DFT results

Compound	Symmetry	System	Functional	Remark	Result	measured
CdCoF4	Cmmm, no. 65	same cell size and shape as MgCoF4	PET-OMat-S (machine-learned potential)	without LO-TO splitting	highest zone-center phonon frequency 604 cm⁻¹	-
Mg2SnGeN4	Pc, no. 7	under uniaxial strain of +2% in the [001] direction	PET-MAD-S 1.6 (machine-learned potential)	-	energy relative to the unstrained cell 2.977 meV/atom; uniaxial stress, positive in tension 3.805 GPa	-
zinc-blende cadmium sulphide	-	-	r2SCAN+D3(BJ)	-	calculated band gap 1.56 eV	band gap 2.5 eV (β, zincblende)
ScYN2	P4/mmm	on the lattice of ScInN2	PBEsol	doubtful	shear modulus (Hill average) 164.7 GPa; Young's modulus (Hill average) 404.5 GPa; elastic constant C11 470.8 GPa; elastic constant C12 182.4 GPa; elastic constant C13 111.1 GPa; elastic constant C33 484.3 GPa	-
orthorhombic tridymite (silicon dioxide)	C222_1, no. 20	ε_biax = -2% in the (001) plane	PBEsol	-	mean electron effective mass 0.54 electron masses	SiO2 (amorphous): electron mass 0.5 m_e (film, tunnelling effective mass, thermally grown thin oxide, Fowler-Nordheim tunnelling)
In4Se3S	P3m1	+2% biaxial strain in the (0001) plane, other dimensions held	LDA	-	energy relative to the unstrained cell 6.442 meV/atom; mean in-plane stress, positive in tension 1.781 GPa	-
AuAg2Sb3	Fmm2	on the lattice of AuAg2In3	PBEsol	-	calculated band gap 0.00 eV	-
HfWN2	P-3m1, no. 164	-	LDA	-	density of states within about 0.2 eV of the Fermi level 0.225 states/eV per atom; mean Fermi velocity 4.092 10⁵ m/s	-
Gd2Pd6Ga3Al15	R32, no. 155	-	PBE+U	-	formation energy -0.60 eV per atom	-
LiHNb2O6	R3, no. 146	-	HSE03	-	calculated smallest direct gap 4.459 eV	-
Ti3GeO8	Pm	-2% uniaxial strain along [010]	PBEsol	-	lattice constant a 5.738 Å; lattice constant b 3.652 Å; lattice constant c 9.017 Å; density 3.026 g/cm³; mean distance to the nearest neighbour 1.814 Å; shortest distance from Ge to its first shell of neighbours 1.751 Å	-
Sc3Ga2AlN6	Cm, no. 8	-	r2SCAN	-	hole mass (harmonic mean over directions) 0.650 m_e	-
LiCuS	P4_2/mmc, no. 131	-	PBE	-	energy relative to the F-43m order 18.78 meV/atom	-
NbTi	Pm-3m, no. 221	same cell size and shape as NbRu	PBE	-	density of states within about 0.2 eV of the Fermi level 1.770 states/eV per atom; mean Fermi velocity 4.248 10⁵ m/s	-
MgCdZn2O4	Pm, no. 6	under uniaxial strain of -1% in the [001] direction	LDA	-	volume 12.4 Å³ per atom	-
YSi2TaO8	I-4m2	-	PBEsol	doubtful: it includes the strain energy of another functional's geometry	formation energy -3.07 eV per atom	-
In5GaNAs5	Cm, no. 8	-	PBEsol	-	mean distance from the N site to its 4 nearest neighbours 2.225 Å	-
SmScIr4	F-43m	-	PBEsol	-	volume 17.2 Å³ per atom	-
CoNiB2	Amm2, no. 38	ε_biax = +1.5% in the (001) plane	PBEsol	-	volume 7.8 Å³ per atom	-
Au3Ni3Sn2	P-6m2, no. 187	-	PBEsol	-	density of states within about 0.2 eV of the Fermi level 0.585 states/eV per atom	-
GaAlN2	P3m1	-1% biaxial strain in the (0001) plane	PBE	-	calculated band gap 2.61 eV	-
BaHfSi3O9	P-6c2, no. 188	-	BLYP	-	calculated band gap 4.92 eV	-
SbScO3	P4mm, no. 99	-	rev-vdW-DF2	-	density 5.104 g/cm³; mean distance to the nearest neighbour 2.041 Å; lattice constant a 3.761 Å; lattice constant c 4.940 Å; mean distance from the Sc site to its 5 nearest neighbours 2.036 Å	-
In5NP3As	P1	P1 order	GFN1-xTB (tight binding)	-	volume 24.6 Å³ per atom	-
Nb2CN	Pmm2, no. 25	under biaxial strain of +2% in the (100) plane, other dimensions fixed	SevenNet-l3i5 (machine-learned potential)	-	energy relative to the unstrained cell 18.32 meV/atom; mean in-plane stress, positive in tension 12.34 GPa	-
lead iron tantalate	P4/mmm, no. 123	ε_biax = +2% in the (100) plane	MACE-MPA-0 (machine-learned potential)	-	volume 13.6 Å³ per atom	-
ordered Zn0.5Hg0.5Br2	-	freestanding sheet, in-plane εxx = εyy = +1.2%	SCAN	-	mean electron effective mass 0.46 electron masses	-
SnHfO3	Pm-3m	-	PBEsol	-	density 8.352 g/cm³; lattice constant a 4.094 Å	-
CaPtGa	Pnma, no. 62	under uniaxial strain of +2% in the [100] direction	r2SCAN	-	lattice constant a 7.235 Å; lattice constant b 4.396 Å; lattice constant c 7.527 Å; density 8.460 g/cm³; mean distance to the nearest neighbour 2.726 Å; shortest distance from Pt to its first shell of neighbours 2.590 Å	CaPtGa (Pnma): a = 7.184, b = 4.429, c = 7.595 Å (diffraction, on the paper's own axes)
AuBr	P42/ncm	-	vdW-DF-C09	-	lowest optical phonon at the zone centre (negative if imaginary) 17.40 cm⁻¹	-
MnFe3Co2Ni2	Fmmm, no. 69	ε_biax = +2% in the (001) plane	PBE	doubtful	net magnetic moment 2.06 μB per atom	-
In5B2Sb7	R3m, no. 160	-	MACE-MPA-0 (machine-learned potential)	-	formation energy 0.22 eV per atom	-